NbBi in #109 (-0.8% biaxial strain in the (001) plane) was studied in DFT (PBE), where its min. optical phonon freq. at Γ (imag. as negative) equals 83.17 cm-1.
Within DFT-LDA, La2LuAlO6 in #148 is found to have a static εr of 31.5.
A sheet of GeBiSbTe4 (+4% uniaxial strain in its plane, at right angles to a shortest lattice vector, other dimensions held) was studied in PET-MAD-S 1.6 (machine-learned potential), where its energy relative to the unstrained structure equals 8.298 meV per atom and its uniaxial stress (tension positive) equals 2.841 N/m.
ordered TiSi0.75Ge0.25 in #10 was studied in DFT (PBE), where its ΔHf equals -0.50 eV atom⁻¹.
Within GFN1-xTB (tight binding), In2GaAlP4 in #160 (+2.4% uniaxial strain along [11-20]) is found to have a volume of 24.1 Å^3/atom.
Cu4GaTaO8 in #119 was studied in PET-OMat-S (machine-learned potential), where its incompressibility equals 71 GPa.
In4TeSeS2 in P3m1 (+1% biaxial strain in the (0001) plane) was studied in HSE06 hybrid DFT, where its theoretical bandgap energy equals 0.81 eV.
Within r2SCAN meta-GGA, ordered Zr0.25Ti0.75N in #65 (+1.6% biaxial strain in the (001) plane) is found to have a volume of 10.4 Å^3/atom.
As measured, unstrained GeO2 (tetragonal, P42/mnm) has a = 4.4, c = 2.9 Å. As measured, unstrained GeO2 (α, tetragonal, P42/mnm) has a density of 6.239 g/cm³ (293 K). Within DFT (PBE), rutile germania (+2% biaxial strain in the (001) plane) is found to have an a of 4.576 Å, a lattice parameter c of 2.876 Å, a mass density of 5.771 g/cm^3, a mean nearest-neighbor separation of 1.896 Å, a smallest first-neighbour distance of germanium of 1.896 Å and a d_max from Ge to its first coordination shell of 2.000 Å.
Within r2SCAN meta-GGA, ordered Hf0.375Zr0.625N in #156 is found to have a volume of 11.9 Å^3/atom.
Within DFT (PBEsol), SrPt2As2 in #129 (-0.8% biaxial strain in the (100) plane) is found to have a N(E) within ~0.2 eV of EF of 0.566 states/eV per atom and a mean biaxial stress (tension positive) of -1.221 GPa.
In experiments on ZrC (Fm-3m), the C44 is 159.3 GPa (cubic, single crystal, 298 K), the Poisson's ratio is 0.196 (cubic, 293 K, polycrystal average from single-crystal data), the longitudinal speed of sound is 8.24 km/s (298 K) and the Debye temperature is 690 K (NaCl type, from elastic constants). rock-salt ZrC in Fm-3m was studied in DFT (PBEsol), where its second-order elastic constant C44 equals 155.8 GPa, its ν (Hill average) equals 0.209, its vL (polycrystal) equals 8.312 km s⁻¹, its vt (polycrystal) equals 5.042 km s⁻¹ and its Debye temperature from elastic constants equals 710.2 K.
Experiment gives unstrained GaN (2H, P63mc) a band gap of 3.44 eV (direct). Within GW (G0W0@PBE), GaN (gallium nitride) (-1% biaxial strain in the (0001) plane) is found to have a theoretical bandgap energy of 3.20 eV.
LiBe2SiGe in #129 (-1% biaxial strain in the (001) plane) was studied in DFT (PBE), where its volume equals 14.0 Å^3/atom.
Ag2PbO2 (silver plumbite) in #15 (+3% biaxial strain in the (001) plane, other dimensions held) was studied in DFT (PBE) (remark: doubtful), where its direction-averaged hole mass mh (harmonic mean) equals 1.105 m0.
Experimentally, unstrained CuGaSSe (I-42d) has an optical gap of 1.92 eV (absorption). Within HSE03, CuGaSSe in Pmm2 (on the lattice of CuInSSe) is found to have a theoretical bandgap energy of 0.61 eV.
CuAu-type In0.5Ga0.5P (-2% biaxial strain in the (001) plane) was studied in DFT (PBE), where its energy relative to the unstrained structure equals 6.525 meV per atom and its mean biaxial stress (tension positive) equals -2.230 GPa.
Within r2SCAN meta-GGA, In3GaPSb2As in Pmm2 is found to have a volume of 29.5 Å^3/atom.
Within PBE+U, HfVO4 in #65 (-1.5% uniaxial strain along [001]) is found to have a theoretical bandgap energy of 1.63 eV.
InGa2AlO6 in #146 was studied in DFT (PBEsol), where its volume equals 10.1 Å^3/atom.
Within PBE+U, PrNi2Sb2 in #139 (remark: not the ground state; doubtful: the cell isn't fully relaxed) is found to have a net spin moment of 0.41 Bohr magnetons per atom.
In the lab, SiC (24-layer polytype, R3m) shows a volume of 10.37 Å³/atom (diffraction). SiC (silicon carbide) in #25 was studied in GFN1-xTB (tight binding), where its volume equals 11.3 Å^3/atom.
Within HSE06@PBE, CsH2AsO4 (cesium dihydrogen arsenate) in #11 (-0.5% uniaxial strain along [100]) is found to have a theoretical direct gap Eg,dir of 5.814 eV.
Ni2Cu3 in #12 (-4.5% biaxial strain in the (001) plane, other dimensions held) was studied in DFT-LDA (remark: doubtful: the average over energy may be far from the value at the Fermi level itself, and can even change the other way), where its N(E) within ~0.2 eV of EF equals 0.660 states/eV per atom.
HfZrF8 in C222 was studied in PBE+D3(BJ), where its ΔHf equals -3.65 eV atom⁻¹.
Within DFT (PBE), K4LiInF8 in #12 is found to have a volume of 17.6 Å^3/atom.
Experiment gives MgY (Pm-3m) a volume of 27.20 Å³/atom (diffraction). CsCl-type MgY (started as CsCl type) was studied in RPBE, where its volume equals 28.5 Å^3/atom.
Ge2SbScSe5 in #156 was studied in rev-vdW-DF2, where its ΔHf equals -0.65 eV atom⁻¹.
TiN (titanium nitride) (-0.5% uniaxial strain along [001]) was studied in GFN1-xTB (tight binding), where its energy relative to the unstrained structure equals 0.101 meV per atom and its σ (uniaxial, tension positive) equals -1.335 GPa.
Within HSE06 hybrid DFT, FeCr2Se4 in #227 (on the lattice of FeCr2S4) is found to have a theoretical bandgap energy of 0.00 eV.
Within r2SCAN meta-GGA, HfFe3 in #166 is found to have a net spin moment of 1.62 Bohr magnetons per atom.
Within DFT (PBE), Ti3SnO8 in #12 (+2.4% biaxial strain in the (001) plane) is found to have a direction-averaged hole mass mh (harmonic mean) of 2.629 m0.